Computed values

* La2NCl [R-3m]: MACE-MPA-0 (machine-learned potential) volume 21.9 Å³/atom
* skutterudite IrSb3, -0.8% equibiaxial strain in (111): r2SCAN (remark: without LO-TO splitting) highest zone-center phonon 215 cm-1
* CuPdLa2Ge2 [P-6m2], [1-100] axis strained uniaxially by +0.8%: HSE06 calculated band gap 0.00 eV
* MoW3Si8 [P4/mmm]: PBEsol (remark: without LO-TO splitting) highest zone-center phonon 448 cm-1
* PtIr2Cu [P4/mmm]: r2SCAN+rVV10 (remark: doubtful) density of states within about 0.2 eV of the Fermi level 1.155 states/eV per atom, mean Fermi velocity 3.677 10⁵ m/s
* ZnLiNaSe2 [Cm]: PBEsol calculated band gap 1.11 eV
* CrSiTe3 [R-3], [1-100] axis strained uniaxially by +2.4%: LDA largest spin moment on one atom 3.003 μB [experiment: unstrained CrSiTe3 (layered rhombohedral, R-3): ordered moment = 2.86 μB (single crystal, for Cr, 2 K, dc magnetization)]
* W4Ti [R-3m]: PET-OMat-S (machine-learned potential) elastic constant C44 92.81 GPa, Poisson's ratio (Hill average) 0.343, longitudinal speed of sound in a polycrystal 4.777 km/s, transverse speed of sound in a polycrystal 2.334 km/s, elastic Debye temperature 309.2 K
* TiMoZrTe6 [R3]: rVV10 (remark: doubtful: the cell and its end members may not have kept one structure) energy of mixing from Mo2TiTe6 and Zr2TiTe6 in the R-3 structure 15.88 meV/atom
* BaSrMo2O8 [Pm], +0.8% biaxial strain in the (100) plane: r2SCAN volume 16.5 Å³/atom
* PtLa2S [R-3m], lattice parameters set to La2PtSe values: r2SCAN lowest optical phonon at the zone centre (negative if imaginary) 60.29 cm⁻¹
* PbK2STe [P21/m]: r2SCAN shortest distance from Pb to its first shell of neighbours 2.564 Å, longest distance from Pb to its first shell of neighbours 2.564 Å
* Ga5In3As8 [R3m], lattice parameters set to In3Ga5P8 values: PBEsol calculated smallest direct gap 0.328 eV
* CdPt3 [P-6m2]: HSEsol density of states within about 0.2 eV of the Fermi level 0.803 states/eV per atom, mean Fermi velocity 5.008 10⁵ m/s
* ZnRhIn2 [P4/mmm]: r2SCAN resistivity times mean free path, ρλ (in the basal plane) 12.09 10⁻¹⁶ Ω m², resistivity times mean free path, ρλ (along c) 16.86 10⁻¹⁶ Ω m²
* Al2Se3 [Cc], +1% equibiaxial strain in (001): PET-MAD-S 1.6 (machine-learned potential) volume 25.8 Å³/atom [experiment: unstrained Al2Se3 (Cc): volume = 24.63 Å³/atom (diffraction)]